Calculated properties

Formula	Symmetry	System	measured	Theory	Remark	Theoretical electronic band gap [eV]
InGa3N2As2	R3m	(11-20) surface, 5.4 Å film	-	DFT-HSE06	-	1.06
Ag1 Cu2 S1 Se3 Ta1	Cm	-	-	DFT-HSE06	-	2.43
Mo1 S4 Ti1	Cm	nanosheet, 2 layers	-	BEEF-vdW	-	0.16
Ge1 Ni2 Zn2	-	(10-10)-oriented film, about 14 Å thick (on the ordered crystal's own axes), with Pd for the outermost Ni	-	DFT-HSE06	-	0.00
Ca1 Hg1 I2	R-3m	(11-20) slab, 19.7 Å film	-	DFT-HSE06	-	3.89
ordered Hg0.6Zn0.4Te	R3m	(11-20) slab, 9.0 Å film	-	DFT-HSE06	-	1.66
ordered CdS0.4Se0.2Te0.4	Cm	(010) slab, 4.3 Å film	-	DFT-r2SCAN	-	2.43
Ti5C2N3	Immm	-	-	DFT-r2SCAN	-	0.00
FeSi-type RuGe	-	-	band gap 0.15 eV (B20 cubic, ceramic, electrical resistivity)	N12	doubtful: the gap is so narrow that the bands may be crossed or inverted	0.13
Be1 Te2 Zn1	Cm	(010) slab, 10.3 Å film	-	HISS	-	2.76
Ti4Au4AlTl3	P-43m	-	-	DFT-r2SCAN	-	0.52
Sr2Ba3CaN2Sb2	Fmmm	-	-	DFT-HSE06	-	0.46
La2 Po1 Te1	P4/mmm	-	-	HSEsol	-	0.00
As5 Sc4 Ti1	I4/m	-	-	DFT-HSE06	-	0.00
barium iridate	P6_3mc	(10-10) slab, 19.8 Å film	bulk BaIrO3 (9R, C2/m): optical gap 0.15 eV (single crystal, approximate, gap opening below the 180 K magnetic transition)	HSEsol	-	0.00
Ca1 P1 Se3	P2_1/c	-	-	DFT-HSE06	-	3.05